DFT results

Compound & Space group & System & measured & Method & Remark & Result \\
\hline
2H-SnS2 & P-3m1, No. 164 & P = 1.5 GPa & SnS2 (P-3m1) at ambient pressure: highest zone-centre phonon = 339 cm⁻¹ (single crystal, room-temperature far-infrared reflectivity) & PET-OMat-S+D3(BJ) (machine-learned potential) & without LO-TO splitting & highest-frequency Γ mode without LO–TO splitting 336 1/cm \\
cubic Sr4Te3O & Pm-3m, No. 221 & - & - & DFT-LDA & doubtful: the cell and its end members may not have kept one structure & mixing energy relative to SrO and SrTe in the Fm-3m structure 384.3 meV atom⁻¹ \\
trigonal SrSn2Sb2 & P-3m1, No. 164 & - & - & PET-MAD-S 1.6 (machine-learned potential) & without LO-TO splitting & highest-frequency Γ mode without LO–TO splitting 125 1/cm \\
rhombohedral NaInO2 & R-3m, No. 166 & uniaxial strain ∥ [0001]: +0.5% & - & DFT (PBEsol) & - & strain energy 0.082 meV atom⁻¹; axial stress under uniaxial loading (tensile positive) 0.653 GPa \\
rhombohedral Ba2N & R-3m, No. 166 & - & - & DFT (PBE) & - & average DOS within approximately ±0.2 eV of the Fermi level 0.614 states/eV per atom; average v_F 2.806 10⁵ m/s \\
2H-CuScO2 & P63/mmc & - & CuScO2 (phase not stated): optical gap = 3.3 eV & WC & - & calculated E_g 2.33 eV \\
tetragonal HfSiO4 & I41/amd, No. 141 & - & formation enthalpy = -2050 kJ/mol (powder, 298 K, drop solution calorimetry) & DFT (r2SCAN) & - & E_f -3.53 eV atom⁻¹ \\
zinc blende BP & F-43m, No. 216 & P = 10 GPa & BP (zinc blende, F-43m) at ambient pressure: highest zone-centre phonon = 794 cm⁻¹ (300 K, Raman scattering) & PET-OMAD-S (machine-learned potential) & without LO-TO splitting & highest-frequency Γ mode without LO–TO splitting 841 1/cm \\